Calculated properties

Within PET-OMat-S (machine-learned potential), a neutral Pu interstitial in PuPb2 (I41/amd) (24-atom cell, Pb-rich) (remark: doubtful: the cell, or its vacuum, may be too small for this result) is found to have a ΔE<sub>f</sub> of 2.14 eV.
A phosphorus substitutional on nitrogen (site 1 of 2) in monoclinic yttrium titanium nitride (Y<sub>5</sub>TiN<sub>6</sub>) (#12) (substituted fraction x = 1/18) was studied in DFT (r2SCAN), where its energy of substitution equals 2.23 eV.
Within DFT-PBEsol, cubic intermetallic LaAgInGa (#216) (remark: without LO-TO splitting) is found to have a highest phonon wavenumber at q = 0 (without LO–TO splitting) of 148 1/cm.
tetragonal copper aluminum selenide (CuAl<sub>2</sub>Se<sub>4</sub>) (#111) was studied in hybrid DFT (HSE06), where its density of states N(E) averaged over approximately E<sub>F</sub> ± 0.4 eV equals 0.411 states/eV per atom.
A neutral oxygen-site vacancy (4-fold site) in rhombohedral bismuth ruthenium oxide (BiRu<sub>3</sub>O<sub>6</sub>) (#146) (supercell of 30 atoms) was studied in r2SCAN+D3(BJ), where its density of states N(E) averaged over approximately E<sub>F</sub> ± 0.4 eV equals 0.617 states/eV per atom.
orthorhombic dicalcium cuprate (Ca<sub>2</sub>CuO<sub>3</sub>) (#71) was studied in SOGGA, where its density of states N(E) averaged over approximately E<sub>F</sub> ± 0.4 eV equals 0.127 states/eV per atom.
Within r2SCAN+D3(BJ), a cadmium substitutional on zinc in chalcopyrite zinc tin arsenide (substituted fraction x = 1/8) is found to have an energy of substitution of 0.37 eV.
Within DFT-PBEsol, the (010) facet of orthorhombic intermetallic Mg<sub>4</sub>La<sub>2</sub>PtPd (#38) (d<sub>slab</sub> = 4.3 Å) is found to have a surface energy γ of 0.94 J/m^2.
Within DFT (r2SCAN), the (100) facet of orthorhombic ordered PbS<sub>0.5</sub>Se<sub>0.5</sub> (#31) (d<sub>slab</sub> = 8.6 Å) is found to have a calculated VBM–CBM gap of 1.42 eV. Experimentally, bulk PbS0.5Se0.5 (alloy, Fm-3m) has a band gap of 0.33 eV (300 K).
Within DFT-PBEsol, rhombohedral ordered Cd<sub>0.25</sub>Zn<sub>0.75</sub>O (#166) is found to have an E<sub>form</sub> of -1.26 eV atom⁻¹.
Within PET-MAD-S 1.6 (machine-learned potential), a zinc substitutional on copper (6-fold site) in trigonal intermetallic Ni<sub>4</sub>Cu<sub>3</sub>In<sub>3</sub> (#164) (substituted fraction x = 1/9) is found to have an energy of substitution of -0.73 eV.
tetragonal intermetallic Ti<sub>3</sub>ZnAl<sub>2</sub> (#123) was studied in r2SCAN-L, where its density of states N(E) averaged over approximately E<sub>F</sub> ± 0.4 eV equals 0.900 states/eV per atom.
Within DFT (LDA), the (100) facet of tetragonal calcium cobalt arsenide (CaCo<sub>2</sub>As<sub>2</sub>) (#129) (d<sub>slab</sub> = 8.1 Å) is found to have a density of states N(E) averaged over approximately E<sub>F</sub> ± 0.2 eV of 0.856 states/eV per atom and a maximum atom-resolved spin moment of 0.008 Bohr magnetons.
A neutral gallium-site vacancy (site 1 of 2) in orthorhombic Ga<sub>2</sub>In<sub>3</sub>As<sub>2</sub>Sb<sub>3</sub> (#44) (supercell of 30 atoms) was studied in DFT (r2SCAN), where its average outward displacement of the defect's nearest neighbors equals -0.188 Å and its greatest distance moved by any host atom equals 0.385 Å.
The (100) facet of tetragonal ordered Mg<sub>0.2</sub>Zn<sub>0.8</sub>Se (#82) (d<sub>slab</sub> = 4.5 Å) was studied in hybrid DFT (HSE06), where its calculated min. direct gap equals 3.192 eV.
Within BLYP, In5AsP3Sb (P1) (remark: doubtful: it includes the strain energy of another functional's geometry) is found to have an In<sub>5</sub>As<sub>4</sub>Sb–In<sub>5</sub>P<sub>4</sub>Sb mixing energy (I-4 endmembers as reference) of 1.920 meV per atom.
The (100) facet of tetragonal intermetallic LaFeSn<sub>3</sub> (#107) (d<sub>slab</sub> = 4.7 Å) was studied in DFT (r2SCAN), where its work function equals 3.93 eV.
A neutral Sb vacancy in CsRbAgSb (P21/m) (32-atom cell, from the pure elements) was studied in DFT-PBEsol, where its ΔE<sub>f</sub> equals 2.72 eV.
Within BLYP, neutral scandium on the lanthanum site in cubic intermetallic LaScAgGa (#216) (32-atom supercell, elemental reference states) (remark: doubtful: it includes the strain energy of another functional's geometry) is found to have a ΔE<sub>f</sub> of -0.49 eV.
Within HSE12s, Hf8Ni6CuAu (Cm) is found to have a density of states N(E) averaged over approximately E<sub>F</sub> ± 0.4 eV of 0.539 states/eV per atom.
A neutral Ta vacancy in TaIr3Al2 (P4/mmm) (24-atom cell, from the pure elements) was studied in DFT-PBEsol, where its ΔE<sub>f</sub> equals 3.88 eV.
A carbon substitutional on oxygen (site 4 of 5) in indium vanadate-I (substituted fraction x = 1/16) was studied in mBEEF (remark: doubtful: it includes the strain energy of another functional's geometry), where its energy of substitution equals 7.52 eV.
Within r2SCAN+D3(BJ), a neutral magnesium-site vacancy in trigonal Mg<sub>2</sub>K<sub>2</sub>Si<sub>2</sub>O<sub>7</sub> (#162) (supercell of 39 atoms) is found to have a total spin magnetic moment of the cell of 2 Bohr magnetons and a maximum atom-resolved spin moment of 0.222 Bohr magnetons.
The (100) facet of tetragonal intermetallic WPtCu (#129) (d<sub>slab</sub> = 4.1 Å) was studied in DFT-PBEsol, where its density of states N(E) averaged over approximately E<sub>F</sub> ± 0.2 eV equals 0.830 states/eV per atom.
Within DFT-PBEsol, a neutral Tl vacancy in OsTlCl6 (R-3m) (32-atom cell) (remark: doubtful) is found to have a total spin magnetic moment of the cell of 0.000 Bohr magnetons and a maximum atom-resolved spin moment of 1.362 Bohr magnetons.
The (100) facet of tetragonal magnesium lanthanum tin germanide (Mg<sub>2</sub>LaSnGe) (#107) (d<sub>slab</sub> = 13.2 Å) was studied in DFT (LDA), where its density of states N(E) averaged over approximately E<sub>F</sub> ± 0.2 eV equals 0.622 states/eV per atom.
Within hybrid DFT (HSE06), the (100) facet of orthorhombic calcium magnesium sulfide (Ca<sub>2</sub>MgS<sub>3</sub>) (#71) (d<sub>slab</sub> = 11.6 Å) is found to have a surface energy γ of 0.96 J/m^2.
A nickel substitutional on silicon in β-zirconium monosilicide (substituted fraction x = 1/12) was studied in r2SCAN+rVV10, where its energy of substitution equals 0.76 eV.
A tellurium substitutional on sulfur (next to 4 Cd) in tetragonal beryllium cadmium sulfide (BeCd<sub>4</sub>S<sub>5</sub>) (#82) (substituted fraction x = 1/15) was studied in AM05, where its calculated largest spacing between adjacent energy levels near the Fermi level equals 1.423 eV and its calculated ε(lowest unoccupied) − ε(highest occupied) equals 1.423 eV.
Sc7TaPt2Pd4Zn2 (Cm) (middle pair) was studied in DFT (r2SCAN) (remark: doubtful: the cells may differ in a second way, such as a distortion that only some of them made, so their differences needn't come from the stated change), where its E<sub>int</sub> of the pair (< 0 for attraction) equals -0.349 eV.
The (110) facet of orthorhombic Bi<sub>3</sub>AgO<sub>4</sub>Br<sub>2</sub> (#38) (d<sub>slab</sub> = 7.8 Å) was studied in DFT (r2SCAN) (remark: doubtful: it includes the strain energy of another functional's geometry), where its surface energy γ equals 0.59 J/m^2.
Within DFT (r2SCAN), the (001) surface of ZrTa8Nb2 (C2/m) (7.1 Å film) is found to have a work function of 3.82 eV.